GW (G0W0 from PBE) run on ScGaAl₂N₄ in P3m1, no. 156 finished: computed smallest direct gap = 4.239 eV
LAK run on InTe in Fm3̄m, no. 225, at 1 GPa finished: volume = 31.8 Å³/atom [observed: InTe (Fm-3m) at ambient pressure: volume = 29.22 Å³/atom (diffraction)]
MS2 run on CrCl₃, two-dimensional structure, +3% in-plane biaxial strain finished: largest spin moment on one atom = 2.708 μB
PBEsol run on Ir₂PtNiSi₄ in Pm, no. 6, (100)-plane biaxial strain: +1.2% finished: lattice constant a = 5.275 Å, lattice constant b = 3.540 Å, lattice constant c = 6.053 Å, density = 11.03 g/cm³, mean distance to the nearest neighbour = 2.390 Å, shortest distance from Pt to its first shell of neighbours = 2.395 Å
MACE-MPA-0 (machine-learned potential) run on BiScO3 in R-3c finished: formation energy = -2.44 eV/atom
PBE run on Cu₂ZnZrS₄ in I4̄, no. 82 finished: bulk modulus = 72 GPa
PBEsol run on Li₂TaNbSe₆ in P4/m, no. 83 finished: volume = 22.3 Å³/atom
MACE-MPA-0 (machine-learned potential) run on zinc-blende ZnSe, uniaxial strain ε = -1% along [111] finished: volume = 23.6 Å³/atom [observed: unstrained ZnSe (F-43m): volume = 22.55 Å³/atom (diffraction)]
rev-vdW-DF2 run on ordered Sn₀.₈₇₅Ge₀.₁₂₅O in Cm, no. 8 finished: hole mass (harmonic mean over directions) = 1.036 m_e
r²SCAN run on CaFeReO₆ in Pc, no. 7 finished: largest spin moment on one atom = 4.090 μB
PBEsol run on Ge₂Au₂Te₅ in P3m1, no. 156, P3m1-ordered, unlike-pair fraction 43% finished: volume = 24.7 Å³/atom
PBE run on rock-salt InSe in Fm3̄m, no. 225 finished: lattice constant a = 5.914 Å, density = 6.222 g/cm³, mean distance to the nearest neighbour = 2.957 Å [observed: InSe (phase not stated): density = 5560 kg/m³]
PET-OMat-S (machine-learned potential) run on L11 PtCu in R-3m, +1% uniaxial strain along [0001] finished: energy relative to the unstrained cell = 0.927 meV/atom, uniaxial stress, positive in tension = 2.229 GPa
PBEsol run on Cu₄In₃AlO₈ in P2/m, no. 10, uniaxial strain ε = -0.5% along [001] finished: computed smallest direct gap = 0.611 eV
PBEsol run on Sr₄RuIrO₈ in C2/m, no. 12, (010)-plane biaxial strain: -1% finished: density of states within about 0.4 eV of the Fermi level = 0.440 states/eV per atom, spin polarisation near the Fermi level = -2.19 %, energy relative to the unstrained cell = 2.111 meV/atom, mean in-plane stress, positive in tension = -2.386 GPa
PBEsol run on Ca₂SiO₄ in P6₃mc, no. 186 finished: density = 2.979 g/cm³, mean distance to the nearest neighbour = 1.774 Å, lattice constant a = 5.438 Å, lattice constant c = 7.497 Å, shortest distance from Ca to another atom = 2.002 Å [observed: density = 3.053 g/cm³ (α, single crystal, single-crystal diffraction), a = 5.47, c = 7.23 Å (α, single crystal, single-crystal diffraction)]